polar orthorhombic (Pca21) Hf0.25Zr0.75O2 with Sr on 3.12% of the cation sites and compensating vacancies on 1.56% of the O sites, stress-free, one quasi-random Zr24Hf7SrO63 cell | r2SCAN+rVV10 (remark: not checked against measurements) | a lattice parameter: 5.272 Å | b-axis length: 5.056 Å | c-axis lattice parameter: 5.097 Å
polar o-HfO2 co-doped on the cation sublattice with Al (6.25%) and Nb (6.25%), (001) growth plane, 0% biaxial strain, disorder represented by a single quasi-random Hf28Al2Nb2O64 supercell | DFT-r2SCAN (remark: not checked against measurements) | a lattice parameter: 5.257 Å | b-axis length: 4.991 Å | c-axis lattice parameter: 5.037 Å
Hf0.5Zr0.5O2 in the polar orthorhombic Pca2_1 structure with La replacing 12.5% and Si replacing 6.25% of the cations, charge-balanced by vacancies on 3.12% of the O sites, fully relaxed, single Hf13Zr13La4Si2O62 SQS | DFT (LDA) (remark: not checked against measurements) | a lattice parameter: 5.280 Å | b-axis length: 5.064 Å | c-axis lattice parameter: 5.078 Å
wurtzite AlN with B on 4.17% of the cation sites, (0001) film at -1% biaxial strain, one quasi-random Al46B2N48 cell | DFT-PBEsol (remark: not checked against measurements) | a lattice parameter: 3.060 Å | c-axis lattice parameter: 4.978 Å
NaCl-type AlN with Yb substituting 25% of the cations, fully relaxed, single Al36Yb12N48 SQS | DFT-r2SCAN (remark: not checked against measurements) | a lattice parameter: 4.286 Å
fcc Ag0.917Sn0.083 with random site occupancy | DFT-r2SCAN | a_0: 4.147 Å | ⟨d(Ag-Ag)⟩: 2.926 Å | average Ag-Sn bond length: 2.965 Å | ⟨d(Sn-Sn)⟩: 3.074 Å
rocksalt MgO/BeO (110) superlattice, 3 and 1 cation planes in turn, stress-free, space group Pm, pseudocubic axes a ≤ b | DFT-PBEsol (remark: not checked against measurements) | unit cell parameter a: 4.136 Å | cell length b: 4.136 Å | c-axis lattice constant: 4.266 Å | formula unit volume V_fu: 18.23 Å^3 | maximum lattice angle deviation from 90°: 1.5 degrees
wurtzite ZnO with 4.17% of the anions replaced by S, no external stress, supercell composition Zn48O46S2 | r2SCAN+rVV10 (remark: not checked against measurements) | a lattice parameter: 3.247 Å | c-axis lattice parameter: 5.235 Å
perovskite-type KNbO3, (001)-oriented film under +3% biaxial strain, Amm2 phase, pseudocubic axes with a ≤ b | DFT (LDA) (remark: not checked against measurements) | unit cell parameter a: 4.083 Å | cell length b: 4.083 Å | c-axis lattice constant: 3.885 Å | formula unit volume V_fu: 64.76 Å^3 | average M–X–M angle between connected octahedra: 169.8 degrees
wolfram (Im-3m, no. 229) | RPBE | unit-cell parameter a: 3.1972 Å [experiment: a = 3.17 Å (bcc, 298 K)]
rock-salt-structured MgO with Mg-site Be substitution (1 in 16 f.u.), (111) film at +1% biaxial strain, space group Cm, pseudocubic axes a ≤ b ≤ c | r2SCAN+rVV10 (remark: not checked against measurements) | unit cell parameter a: 4.198 Å | cell length b: 4.199 Å | c-axis lattice constant: 4.199 Å | formula unit volume V_fu: 18.50 Å^3 | maximum lattice angle deviation from 90°: 0.7 degrees
wurtzite Ga0.75Sc0.25N with Y on 16.7% of the cation sites, stress-free, one quasi-random Ga28Sc12Y8N48 cell | DFT-PBEsol (remark: not checked against measurements) | a lattice parameter: 3.391 Å | c-axis lattice parameter: 5.188 Å
zinc blende AlN with Sc on 20.8% of the cation sites, stress-free, one quasi-random Al38Sc10N48 cell | r2SCAN+rVV10 | a lattice parameter: 4.469 Å
wurtzite AlN with Zr on 6.25% of the cation sites and compensating vacancies on 2.08% of the cation sites, (0001) film at +2% biaxial strain, one quasi-random Al44Zr3N48 cell | DFT-r2SCAN (remark: not checked against measurements) | a lattice parameter: 3.216 Å | c-axis lattice parameter: 4.893 Å
Mg3Pd (P63cm, no. 185) | DFT-r2SCAN | unit-cell parameter a: 7.952 Å | c-axis lattice parameter: 8.405 Å [experiment: a = 7.987, c = 8.422 Å (293 K, diffraction)]
perovskite-type NaTaO3, (001) film at -3% biaxial strain, space group Pna21, pseudocubic axes a ≤ b | DFT-PBEsol (remark: not checked against measurements) | unit cell parameter a: 3.774 Å | cell length b: 3.774 Å | c-axis lattice constant: 3.966 Å | formula unit volume V_fu: 56.48 Å^3 | average M–X–M angle between connected octahedra: 154.3 degrees
Hf0.5Zr0.5O2 in the polar orthorhombic Pca2_1 structure with La replacing 12.5% and Ce replacing 6.25% of the cations, charge-balanced by vacancies on 3.12% of the O sites, fully relaxed, single Hf13Zr13La4Ce2O62 SQS | DFT (LDA) (remark: not checked against measurements; the polar phase is strongly distorted) | a lattice parameter: 5.215 Å | b-axis length: 5.121 Å | c-axis lattice parameter: 5.123 Å
polar orthorhombic (Pca21) ZrO2 with Yb on 6.25% of the cation sites and compensating vacancies on 1.56% of the O sites, stress-free, one quasi-random Zr30Yb2O63 cell | DFT (LDA) (remark: not checked against measurements) | a lattice parameter: 5.217 Å | b-axis length: 5.028 Å | c-axis lattice parameter: 5.055 Å
wurtzite GaN with 4.17% Y on the cation sublattice, fully relaxed, single Ga46Y2N48 SQS | DFT (LDA) (remark: not checked against measurements) | a lattice parameter: 3.177 Å | c-axis lattice parameter: 5.163 Å
rocksalt-structured GaN with 25% of its cation sites taken by Mg and 12.5% by Nb, fully relaxed, single Ga30Mg12Nb6N48 SQS | DFT-r2SCAN (remark: not checked against measurements) | a lattice parameter: 4.290 Å
NaPt3O4 (Pm-3n, no. 223) | DFT-r2SCAN | unit-cell parameter a: 5.700 Å [experiment: a = 5.689 Å (diffraction)]
polar orthorhombic (Pca21) ZrO2 with Se on 1.56% of the anion sites, no external stress, supercell composition Zr32O63Se | DFT-PBEsol (remark: not checked against measurements) | a lattice parameter: 5.278 Å | b-axis length: 5.075 Å | c-axis lattice parameter: 5.082 Å
wurtzite Ga0.75Sc0.25N with 2.08% La on the cation sublattice, fully relaxed, single Ga35Sc12LaN48 SQS | DFT-HSE06 (remark: not checked against measurements) | a lattice parameter: 3.289 Å | c-axis lattice parameter: 5.222 Å
AlB2-type scandium diboride | RPBE | unit-cell parameter a: 3.1622 Å | c-axis lattice parameter: 3.5526 Å [experiment: a = 3.146, c = 3.517 Å (AlB2 type)]
NaCl-type Ga0.75Sc0.25N with In substituting 8.33% of the cations, fully relaxed, single Ga32Sc12In4N48 SQS | DFT (LDA) (remark: not checked against measurements) | a lattice parameter: 4.293 Å
perovskite SrZrO3, (001) film at +2% biaxial strain, space group Pnma, pseudocubic axes a ≤ b | DFT-PBEsol (remark: not checked against measurements) | unit cell parameter a: 4.171 Å | cell length b: 4.171 Å | c-axis lattice constant: 4.035 Å | formula unit volume V_fu: 70.21 Å^3 | average M–X–M angle between connected octahedra: 155.9 degrees
Ba2Pd5Ge4 (Cmce, no. 64), c < a < b setting | DFT-r2SCAN | unit-cell parameter a: 11.083 Å | b-axis length: 14.214 Å | c-axis lattice parameter: 5.905 Å [experiment: a = 10.93, b = 14.164, c = 5.881 Å (173 K, diffraction, on the paper's own axes)]
LiAg (I41/amd, no. 141) | DFT-r2SCAN (remark: the lattice has imaginary phonons at 295 K in one or more functionals) | unit-cell parameter a: 4.627 Å | c-axis lattice parameter: 6.149 Å [experiment: a = 3.961, c = 8.283 Å (powder diffraction)]
wurtzite Al0.75Sc0.25N with Be on 18.8% of the cation sites and compensating vacancies on 6.25% of the N sites, fully relaxed, single Al27Sc12Be9N45 SQS | r2SCAN+rVV10 (remark: not checked against measurements) | a lattice parameter: 3.242 Å | c-axis lattice parameter: 4.803 Å
rutile cell of 8 TiO2 formula units with 2 Ti replaced with Ga and 1 O atom removed, most stable arrangement found, (110)-oriented film, +2% in-plane biaxial strain, P1 symmetry, axes of the ideal rutile cell, a ≤ b | r2SCAN+rVV10 (remark: not checked against measurements; for one orientation of the dopants) | unit cell parameter a: 4.589 Å | cell length b: 4.602 Å | c-axis lattice constant: 3.034 Å | formula unit volume V_fu: 32.03 Å^3 | maximum lattice angle deviation from 90°: 0.2 degrees
Ce-doped polar orthorhombic HfO2 (Pca2₁) with Ce on 6.25% of cation sites, (001) growth plane, -1% biaxial strain, disorder represented by a single quasi-random Hf30Ce2O64 supercell | DFT-PBEsol (remark: not checked against measurements) | a lattice parameter: 5.195 Å | b-axis length: 4.995 Å | c-axis lattice parameter: 5.106 Å
C14 Laves phase CsNa2 (P63/mmc, no. 194) | DFT-r2SCAN | unit-cell parameter a: 7.875 Å | c-axis lattice parameter: 13.075 Å [experiment: a = 7.861, c = 13.062 Å (hexagonal Laves-type, 223 K)]